Computed values

hexagonal diamond silicon(11-20) surface, H-terminated 7.7 Å slab | PBE | electron affinity: 3.23 eV
TaMoSe4 (Cm), sheet, number of layers: 2 | LDA | work function: 5.70 eV
yttrium oxychloride (YOCl) (P4/nmm), (101) surface, d_slab = 13.2 Å | HSE06@PBE | calculated smallest direct gap: 5.869 eV
BiSb3Se3Te3 (Cm), neutral Se interstitial, 30-atom cell | PBE+D3(BJ) | largest shift of a host atom: 0.916 Å
zinc-blende ZnS (F-43m), neutral S interstitial, 32-atom cell | HSE06@PBE | calculated widest gap near the Fermi level: 2.847 eV | calculated gap between filled and empty levels: 2.847 eV [experiment: undoped ZnS (β, zincblende, F-43m): band gap 3.84 eV]
TiCo (R-3m) | r2SCAN (remark: doubtful: it includes the strain energy of another functional's geometry) | energy of formation: -0.24 eV per atom [experiment: TiCo (Pm-3m): formation enthalpy -82.6 kJ/mol, or -0.428 eV/atom (298 K, direct synthesis calorimetry)]
C54 TiSi2 (Fddd), (001) surface, 10.6 Å film | PBEsol | mean distance to the nearest neighbour: 2.518 Å | distance between the film's outermost nuclei: 8.544 Å | shortest distance between two atoms: 2.497 Å
ordered Cd0.6Hg0.2Zn0.2Te (P1) | Stillinger-Weber (force field) | bulk modulus: 45 GPa
Mn2CdSi (P4/mmm), (110) surface, 5.8 Å film | LDA | density of states within about 0.2 eV of the Fermi level: 0.864 states/eV per atom | spin polarisation near the Fermi level: -31.65 % | largest spin moment on one atom: 3.251 μB
Na6SbBi(11-20) surface (P-6m2), d_slab = 5.4 Å | PBEsol | surface energy: 0.30 J/m²
tantalum pentoxide (Ta2O5) (Cmmm), Zr substituting for Ta, dopant: Zr, 25% | PW91 | largest spin moment on one atom: 0.196 μB
rock-salt lead telluride(110) surface, d_slab = 13.6 Å | PBEsol | calculated smallest direct gap: 0.777 eV [experiment: bulk PbTe (rocksalt, Fm-3m): smallest direct gap 0.32 eV (300 K)]
monoclinic zirconia(010) surface, d_slab = 7.8 Å | PBEsol | surface energy: 2.46 J/m² [experiment: ZrO2 (monoclinic, P21/c): mean surface energy 3.4 J/m² (surface enthalpy, anhydrous surface, averaged over facets, calorimetry on nanoparticles)]
AgCuAu3Sn3 (Pm), neutral Au vacancy (site 2 of 3), 32-atom cell, μ_i = μ_i(pure element) | PBEsol (remark: doubtful: it includes the strain energy of another functional's geometry) | defect formation energy: 0.80 eV
Ga6As5Bi (Cm), Ge substituting for Ga (site 2 of 6), 1/18 substitution | vdW-DF (remark: doubtful: it includes the strain energy of another functional's geometry) | substitution energy: 0.96 eV
Si3CGe2(11-20) surface (P3m1), d_slab = 9.1 Å | PBE (remark: doubtful) | density of states within about 0.2 eV of the Fermi level: 0.157 states/eV per atom